Relaxed structures from a DFT study of Pd on Ga's site in Ga2O3 (C2/m); octahedral Ga site

They can include metastable forms, forms that only their symmetry keeps from distorting, and reference structures, such as a clean host or a free molecule. Many lattices were held, and may come from another functional.

A supercell with the defect (35 Ga, 54 O and 1 Pd atoms, charge +1), relaxed in r2SCAN:
90
Lattice="0 9.1397 0 7.5287 4.5699 -5.651 -10.8849 0 -5.6579" pbc="T T T"
O -3.65 6.094 -9.93
O -3.648 9.139 -9.922
O -3.649 12.184 -9.931
Ga -2.682 4.569 -9.602
Ga -2.65 7.617 -9.641
Ga -2.65 10.662 -9.642
O -5.917 4.571 -9.106
O 0.206 6.1 -9.107
O -5.926 7.62 -9.104
O 0.199 9.14 -9.089
O -5.923 10.661 -9.103
O 0.208 12.179 -9.107
O -2.18 7.612 -7.862
O -2.18 10.666 -7.862
O -2.172 4.57 -7.848
Ga -5.45 4.571 -7.333
Ga 0.696 6.085 -7.302
Ga -5.418 7.619 -7.347
Ga 0.686 9.14 -7.31
Ga -5.417 10.662 -7.346
Ga 0.698 12.195 -7.301
O -4.454 3.051 -7.026
O 1.695 4.57 -7.046
O -4.455 6.091 -7.026
O 1.682 7.613 -7.048
O -4.452 9.14 -7
O 1.683 10.667 -7.048
Ga -8.71 1.546 -6.738
Ga -2.537 3.045 -6.69
Ga -8.687 4.569 -6.711
Ga 3.607 4.569 -6.7
Ga -2.537 6.094 -6.69
Ga -8.71 7.593 -6.738
Ga 3.597 7.618 -6.695
Ga -2.527 9.139 -6.7
Ga 3.598 10.66 -6.695
O -6.786 1.528 -6.014
O -0.646 3.045 -6.009
O -6.786 4.569 -6.013
O 5.49 4.57 -6.005
O -0.645 6.092 -6.007
O -6.786 7.611 -6.013
O 5.489 7.619 -6.003
O -0.647 9.139 -6.003
O 5.49 10.66 -6.003
O -8.84 3.04 -5.307
O -2.708 4.57 -5.294
O -8.84 6.099 -5.307
O 3.43 6.093 -5.302
O -2.708 7.615 -5.297
O -8.855 9.14 -5.288
O 3.426 9.14 -5.298
O -2.709 10.663 -5.298
O 3.43 12.186 -5.302
Pd -6.956 9.14 -4.686
Ga -6.952 3.081 -4.614
Ga -0.817 4.57 -4.598
Ga -6.952 6.059 -4.614
Ga 5.32 6.094 -4.61
Ga -0.811 7.617 -4.601
Ga 5.325 9.14 -4.615
Ga -0.811 10.662 -4.601
Ga 5.32 12.186 -4.611
O -5.05 3.048 -4.277
O 1.098 4.569 -4.276
O -5.05 6.089 -4.277
O 1.101 7.615 -4.267
O 1.101 10.662 -4.267
O -5.021 9.139 -4.23
Ga -4.026 1.547 -3.976
Ga 2.097 3.047 -3.992
Ga -4.042 4.569 -3.983
Ga 2.097 6.09 -3.993
Ga -4.026 7.592 -3.977
Ga 2.098 9.139 -3.981
O -1.177 3.045 -3.447
O -1.178 6.095 -3.446
O -1.178 9.14 -3.448
O -3.563 1.526 -2.204
O 2.58 3.05 -2.211
O -3.575 4.569 -2.207
O 2.58 6.088 -2.211
O -3.563 7.612 -2.204
O 2.557 9.139 -2.19
Ga -0.714 3.051 -1.669
Ga -0.714 6.09 -1.669
Ga -0.718 9.14 -1.673
O 0.282 1.523 -1.374
O 0.294 4.57 -1.38
O 0.282 7.618 -1.374

A supercell with the defect (63 Ga, 96 O and 1 Pd atoms, charge +1), relaxed in r2SCAN:
160
Lattice="0 -12.1863 0 10.8849 0 5.6579 -2.7817 -6.0931 11.3065" pbc="T T T"
O -0.292 -10.662 1.372
O -0.291 -7.617 1.376
O -0.291 -4.569 1.376
O -0.292 -1.524 1.372
Ga 0.673 -12.186 1.705
Ga 0.704 -9.138 1.666
Ga 0.703 -6.093 1.669
Ga 0.704 -3.048 1.666
O 3.57 -10.653 2.197
O 3.564 -7.613 2.214
O 3.564 -4.573 2.214
O 3.57 -1.534 2.196
O 1.189 -9.144 3.441
O 1.178 -6.093 3.445
O 1.189 -3.041 3.441
O 1.195 -12.186 3.455
Ga 4.053 -10.669 4.003
Ga 4.045 -7.613 3.992
Ga 4.045 -4.572 3.992
Ga 4.053 -1.517 4.003
O 5.049 -12.186 4.259
O 5.04 -9.142 4.258
O 5.042 -6.093 4.279
O 5.04 -3.043 4.258
Ga 0.816 -13.711 4.612
Ga 6.96 -12.186 4.616
Ga 0.816 -10.66 4.612
Ga 6.954 -9.136 4.617
Ga 0.819 -7.617 4.601
Ga 6.957 -6.093 4.61
Ga 0.819 -4.568 4.601
Ga 6.954 -3.05 4.617
O 2.712 -13.708 5.295
O 8.842 -12.186 5.305
O 2.712 -10.664 5.295
O 8.843 -9.139 5.306
O 2.709 -7.617 5.3
O 8.846 -6.093 5.303
O 2.709 -4.569 5.3
O 8.843 -3.048 5.306
O 0.652 -12.186 6.01
O 6.781 -10.663 6.012
O 0.654 -9.141 6.005
O 6.784 -7.617 6.012
O 0.652 -6.093 6.009
O 6.784 -4.569 6.012
O 0.654 -3.045 6.005
O 6.781 -1.523 6.012
Ga 2.54 -12.187 6.705
Ga 8.673 -10.661 6.708
Ga 2.543 -9.14 6.698
Ga 8.679 -7.615 6.707
Ga 2.542 -6.093 6.689
Ga 8.679 -4.572 6.707
Ga 2.543 -3.047 6.698
Ga 8.673 -1.526 6.708
O -1.684 -13.71 7.032
O 4.452 -12.186 7.026
O -1.684 -10.664 7.032
O 4.452 -9.138 7.031
O -1.678 -7.617 7.044
O 4.448 -6.093 7.046
O -1.679 -4.571 7.044
O 4.452 -3.048 7.031
Ga -0.683 -15.23 7.311
Ga 5.447 -13.709 7.327
Ga -0.688 -12.187 7.318
Ga 5.447 -10.663 7.327
Ga -0.684 -9.144 7.311
Ga 5.452 -7.615 7.324
Ga -0.679 -6.094 7.321
Ga 5.452 -4.571 7.324
O 2.184 -13.712 7.86
O 8.326 -12.187 7.866
O 2.184 -10.661 7.859
O 8.321 -9.139 7.866
O 2.177 -7.613 7.861
O 8.322 -6.093 7.867
O 2.176 -4.573 7.861
O 8.321 -3.048 7.866
O -0.204 -15.228 9.094
O 5.915 -13.709 9.104
O -0.212 -12.187 9.097
O 5.915 -10.663 9.104
O -0.204 -9.145 9.093
O 5.906 -7.615 9.107
O -0.228 -6.094 9.115
O 5.906 -4.57 9.107
Ga 2.656 -13.706 9.634
Ga 8.789 -12.186 9.646
Ga 2.656 -10.666 9.634
Ga 8.794 -9.14 9.643
Ga 2.686 -7.615 9.617
Ga 8.8 -6.093 9.643
Ga 2.686 -4.57 9.617
Ga 8.794 -3.045 9.643
O 3.646 -15.23 9.941
O 9.794 -13.707 9.927
O 3.649 -12.186 9.933
O 9.794 -10.665 9.927
O 3.646 -9.142 9.942
O 9.794 -7.619 9.935
O 9.794 -4.567 9.935
O 3.645 -6.093 9.971
Ga -0.609 -16.731 10.226
Ga -0.608 -7.643 10.225
Ga 5.569 -15.229 10.265
Ga -0.582 -13.702 10.254
Ga 5.563 -12.186 10.265
Ga -0.582 -10.671 10.254
Ga 5.569 -9.142 10.265
Ga 5.574 -6.093 10.269
O 1.316 -16.75 10.948
O 1.316 -13.713 10.949
O 1.316 -10.66 10.949
O 1.316 -7.622 10.948
O 7.457 -15.235 10.955
O 7.454 -12.186 10.956
O 7.457 -9.138 10.955
O 7.461 -6.093 10.955
O -0.738 -15.241 11.656
O 5.395 -13.71 11.667
O -0.74 -12.186 11.661
O 5.394 -10.662 11.667
O -0.738 -9.131 11.655
O 5.396 -7.615 11.669
O -0.751 -6.093 11.674
O 5.396 -4.571 11.669
Ga 1.153 -15.188 12.345
Ga 1.153 -9.184 12.344
Pd 1.148 -6.093 12.275
Ga 7.288 -13.709 12.359
Ga 1.146 -12.186 12.357
Ga 7.287 -10.665 12.359
Ga 7.296 -7.618 12.356
Ga 7.296 -4.57 12.356
O 3.057 -15.229 12.687
O 3.054 -12.186 12.688
O 3.057 -9.143 12.687
O 3.083 -6.093 12.736
Ga 4.079 -16.731 12.989
Ga 4.061 -13.704 12.979
Ga 4.061 -10.668 12.979
Ga 4.08 -7.641 12.989
O 6.927 -15.235 13.516
O 6.929 -12.187 13.519
O 6.927 -9.139 13.516
O 6.928 -6.094 13.512
O 4.537 -16.753 14.763
O 4.528 -13.71 14.756
O 4.528 -10.661 14.756
O 4.538 -7.619 14.763
Ga 7.386 -15.228 15.294
Ga 7.398 -12.187 15.296
Ga 7.386 -9.145 15.294
Ga 7.38 -6.094 15.29
O 8.382 -16.758 15.589
O 8.397 -13.712 15.583
O 8.397 -10.661 15.583
O 8.382 -7.616 15.588

A supercell with the defect (35 Ga, 54 O and 1 Pd atoms, charge +1), relaxed in HSE06:
90
Lattice="0 9.1259 0 7.529 4.563 -5.6313 -10.8985 0 -5.6559" pbc="T T T"
O -3.657 6.084 -9.919
O -3.656 9.126 -9.912
O -3.656 12.168 -9.919
Ga -2.697 4.563 -9.588
Ga -2.669 7.605 -9.628
Ga -2.669 10.646 -9.628
O -5.908 4.564 -9.088
O 0.229 6.077 -9.092
O -5.916 7.609 -9.085
O 0.21 9.127 -9.066
O -5.914 10.645 -9.085
O 0.23 12.176 -9.091
O -2.209 7.601 -7.852
O -2.209 10.651 -7.852
O -2.203 4.563 -7.836
Ga -5.452 4.564 -7.318
Ga 0.697 6.075 -7.284
Ga -5.42 7.609 -7.332
Ga 0.688 9.127 -7.289
Ga -5.419 10.644 -7.331
Ga 0.698 12.178 -7.284
O -4.468 3.045 -7.011
O 1.686 4.564 -7.021
O -4.468 6.083 -7.011
O 1.673 7.601 -7.03
O -4.461 9.126 -6.99
O 1.673 10.652 -7.03
Ga -8.724 1.544 -6.737
Ga -2.546 3.041 -6.68
Ga -8.7 4.563 -6.709
Ga 3.603 4.563 -6.686
Ga -2.546 6.085 -6.68
Ga -8.724 7.582 -6.737
Ga 3.592 7.606 -6.682
Ga -2.534 9.126 -6.692
Ga 3.593 10.645 -6.682
O -6.796 1.509 -6.01
O -0.654 3.041 -6.008
O -6.799 4.563 -6.015
O 5.486 4.563 -5.998
O -0.653 6.083 -6.006
O -6.796 7.617 -6.009
O 5.486 7.608 -5.996
O -0.656 9.126 -6.001
O 5.487 10.645 -5.995
O -8.847 3.033 -5.295
O -2.713 4.563 -5.276
O -8.847 6.093 -5.295
O 3.431 6.085 -5.279
O -2.714 7.603 -5.279
O -8.849 9.126 -5.269
O 3.426 9.126 -5.275
O -2.715 10.647 -5.279
O 3.431 12.167 -5.279
Pd -6.963 9.126 -4.688
Ga -6.961 3.075 -4.607
Ga -0.82 4.563 -4.587
Ga -6.961 6.051 -4.607
Ga 5.322 6.085 -4.593
Ga -0.815 7.605 -4.588
Ga 5.326 9.126 -4.599
Ga -0.815 10.646 -4.589
Ga 5.322 12.168 -4.593
O -5.058 3.045 -4.279
O 1.098 4.562 -4.27
O -5.058 6.08 -4.279
O 1.1 7.604 -4.263
O 1.1 10.646 -4.263
O -5.039 9.125 -4.241
Ga -4.046 1.542 -3.979
Ga 2.087 3.043 -3.988
Ga -4.057 4.563 -3.984
Ga 2.087 6.081 -3.988
Ga -4.046 7.583 -3.979
Ga 2.088 9.125 -3.977
O -1.159 3.041 -3.436
O -1.159 6.085 -3.436
O -1.16 9.126 -3.437
O -3.592 1.524 -2.211
O 2.562 3.044 -2.209
O -3.602 4.563 -2.211
O 2.562 6.08 -2.209
O -3.592 7.602 -2.211
O 2.536 9.125 -2.189
Ga -0.706 3.046 -1.663
Ga -0.706 6.08 -1.663
Ga -0.71 9.126 -1.666
O 0.282 1.521 -1.366
O 0.293 4.563 -1.373
O 0.282 7.606 -1.366

A supercell with the defect (35 Ga, 54 O and 1 Pd atoms, charge +1), relaxed in PBEsol:
90
Lattice="0 9.148 0 7.5225 4.574 -5.6366 -10.8866 0 -5.6577" pbc="T T T"
O -3.653 6.099 -9.919
O -3.654 9.148 -9.909
O -3.652 12.197 -9.92
Ga -2.687 4.574 -9.589
Ga -2.66 7.624 -9.63
Ga -2.659 10.672 -9.63
O -5.928 4.576 -9.097
O 0.192 6.099 -9.099
O -5.937 7.628 -9.094
O 0.183 9.149 -9.074
O -5.934 10.671 -9.094
O 0.194 12.199 -9.098
O -2.177 7.618 -7.854
O -2.177 10.676 -7.854
O -2.171 4.574 -7.837
Ga -5.45 4.575 -7.327
Ga 0.693 6.09 -7.296
Ga -5.418 7.628 -7.341
Ga 0.685 9.149 -7.299
Ga -5.416 10.67 -7.34
Ga 0.695 12.208 -7.296
O -4.46 3.053 -7.02
O 1.688 4.575 -7.032
O -4.461 6.099 -7.019
O 1.675 7.62 -7.041
O -4.454 9.149 -6.994
O 1.676 10.678 -7.041
Ga -8.712 1.546 -6.74
Ga -2.54 3.048 -6.686
Ga -8.689 4.573 -6.711
Ga 3.602 4.574 -6.693
Ga -2.541 6.1 -6.685
Ga -8.712 7.6 -6.74
Ga 3.592 7.624 -6.688
Ga -2.528 9.147 -6.697
Ga 3.593 10.671 -6.688
O -6.787 1.521 -6.007
O -0.649 3.048 -6.002
O -6.787 4.573 -6.009
O 5.485 4.574 -5.992
O -0.647 6.097 -6
O -6.787 7.626 -6.005
O 5.485 7.625 -5.99
O -0.65 9.147 -5.995
O 5.486 10.67 -5.99
O -8.842 3.044 -5.308
O -2.712 4.574 -5.29
O -8.842 6.105 -5.308
O 3.425 6.1 -5.293
O -2.713 7.623 -5.293
O -8.848 9.149 -5.287
O 3.421 9.149 -5.29
O -2.714 10.672 -5.293
O 3.426 12.197 -5.293
Pd -6.958 9.148 -4.688
Ga -6.955 3.083 -4.607
Ga -0.819 4.574 -4.59
Ga -6.954 6.066 -4.608
Ga 5.316 6.1 -4.597
Ga -0.814 7.624 -4.591
Ga 5.32 9.149 -4.602
Ga -0.815 10.672 -4.592
Ga 5.317 12.198 -4.597
O -5.052 3.052 -4.275
O 1.096 4.573 -4.266
O -5.052 6.094 -4.275
O 1.099 7.622 -4.26
O 1.099 10.672 -4.26
O -5.031 9.147 -4.228
Ga -4.036 1.546 -3.976
Ga 2.092 3.05 -3.985
Ga -4.046 4.573 -3.98
Ga 2.091 6.096 -3.986
Ga -4.036 7.6 -3.976
Ga 2.091 9.147 -3.976
O -1.186 3.049 -3.443
O -1.186 6.1 -3.442
O -1.187 9.148 -3.444
O -3.558 1.527 -2.208
O 2.588 3.052 -2.207
O -3.568 4.573 -2.208
O 2.588 6.094 -2.207
O -3.558 7.619 -2.208
O 2.561 9.146 -2.189
Ga -0.71 3.054 -1.669
Ga -0.71 6.095 -1.669
Ga -0.715 9.148 -1.673
O 0.281 1.524 -1.373
O 0.293 4.575 -1.379
O 0.282 7.625 -1.373
